{"compound": "rhombohedral GeTi3O8", "space_group": "R3m, No. 160", "system": "+3.6% biaxial strain in the (0001) plane, other dimensions held", "method": "PBEsol", "mean distance to the nearest neighbour [Å]": 1.814, "shortest distance from Ti to its first shell of neighbours [Å]": 1.822, "longest distance from Ti to its first shell of neighbours [Å]": 1.856}
{"compound": "cubic VGe3", "space_group": "Pm-3n, No. 223", "method": "PBE", "magnetic moment [μB per atom]": 0.4}
{"compound": "monoclinic Ni3Sn4", "space_group": "C2/m, No. 12", "system": "+1% biaxial strain in the (001) plane", "method": "PET-OMAD-S (machine-learned potential)", "volume [Å³ per atom]": 18, "experiment": "unstrained Ni3Sn4 (C2/m): volume 17.86 Å³/atom (diffraction)"}
{"compound": "monoclinic K2Mn2O3", "space_group": "P21/c, No. 14", "system": "-2.25% biaxial strain in the (100) plane, other dimensions held", "method": "LDA", "largest spin moment on one atom [μB]": 4.688}
{"compound": "rock-salt AlAs", "space_group": "Fm-3m", "method": "LDA", "volume [Å³ per atom]": 18, "experiment": "AlAs (F-43m): volume 22.67 Å³/atom (diffraction)"}
{"compound": "covellite CuS", "system": "+1.2% uniaxial strain along [0001]", "method": "revPBE", "volume [Å³ per atom]": 18, "experiment": "unstrained CuS (P63/mmc): volume 17.01 Å³/atom (diffraction)"}
{"compound": "monoclinic PdMoTe4", "space_group": "P2/m, No. 10", "method": "LDA", "density of states within about 0.2 eV of the Fermi level [states/eV per atom]": 0.747}
{"compound": "tetragonal Sr4As2O", "space_group": "I4/mmm, No. 139", "method": "LDA", "elastic constant C33 [GPa]": 109.7, "elastic constant C44 [GPa]": 31.38, "Poisson's ratio (Hill average)": 0.228, "longitudinal speed of sound in a polycrystal [km/s]": 4.779, "transverse speed of sound in a polycrystal [km/s]": 2.838, "elastic Debye temperature [K]": 315.9}
{"compound": "4H-SiC", "space_group": "P63mc", "system": "started as P63mc (form 2)", "method": "r2SCAN", "energy relative to the P63mc (form 1) structure [meV/atom]": 0.20}
{"compound": "MgGaAlO4", "space_group": "Imma", "system": "+1.5% biaxial strain in the (001) plane", "method": "HSE06@PBE", "computed band gap [eV]": 5.5}
{"compound": "InGaN2", "space_group": "P3m1", "method": "PBE", "computed band gap [eV]": 0.2, "experiment": "In0.5Ga0.5N (alloy, wurtzite, P63mc): band gap 1.75 eV (film, 295 K, optical absorption)"}
{"compound": "tetragonal SnSiO4", "space_group": "I41md, No. 109", "method": "r2SCAN", "hole mass (harmonic mean over directions) [m_e]": 1.412}
{"compound": "orthorhombic TiSi", "space_group": "Cmmm, No. 65", "system": "-1% uniaxial strain along [010]", "method": "WC", "density of states within about 0.2 eV of the Fermi level [states/eV per atom]": 0.580}
{"compound": "InGaAlN3", "space_group": "P3m1", "method": "mBJ", "electron effective mass [electron masses]": 0.23}
{"compound": "Mg3ZnO4", "space_group": "Cmmm", "system": "-0.8% uniaxial strain along [010]", "method": "WC", "electron effective mass [electron masses]": 0.29}
{"compound": "triclinic NaMnO2", "space_group": "P-1, No. 2", "system": "+0.5% uniaxial strain along [001]", "method": "PBE+U", "magnetic moment [μB per atom]": 0.0}
{"compound": "wurtzite AlP", "space_group": "P63mc", "method": "HSE06", "computed band gap [eV]": 2.8, "experiment": "AlP (phase not stated): band gap 2.45 eV (approximate)"}
{"compound": "ScGaO3", "space_group": "R3c", "method": "GW (G₀W₀@PBE)", "computed smallest direct gap [eV]": 5.233}
{"compound": "trigonal Ba3Zr2SnO9", "space_group": "P-3m1, No. 164", "method": "PBE", "formation energy [eV per atom]": -3.0}
{"compound": "tetragonal NaReS4", "space_group": "I41/amd, No. 141", "method": "PBE", "hole mass (harmonic mean over directions) [m_e]": 0.674}
{"compound": "monoclinic Hf4AgZnAl6", "space_group": "C2/m, No. 12", "method": "PW91", "density of states within about 0.4 eV of the Fermi level [states/eV per atom]": 0.562}
{"compound": "orthorhombic Al4P2AsSb", "space_group": "Pmm2, No. 25", "system": "-1% uniaxial strain along [010]", "method": "GFN1-xTB (tight binding)", "volume [Å³ per atom]": 22}
{"compound": "tetragonal BeSe", "space_group": "P42/mnm, No. 136", "method": "PBE", "density [g/cm³]": 4.016, "mean distance to the nearest neighbour [Å]": 2.222, "lattice constant a [Å]": 6.293, "lattice constant c [Å]": 3.675, "shortest distance from Be to another atom [Å]": 2.222, "experiment": "BeSe (sphalerite, F-43m): density 4.315 g/cm³"}
{"compound": "trigonal Zn3SSeTe", "space_group": "P3m1, No. 156", "method": "Stillinger-Weber (force field)", "elastic constant C44 [GPa]": 28.16, "Poisson's ratio (Hill average)": 0.331, "longitudinal speed of sound in a polycrystal [km/s]": 5.277, "transverse speed of sound in a polycrystal [km/s]": 2.652, "elastic Debye temperature [K]": 307.8}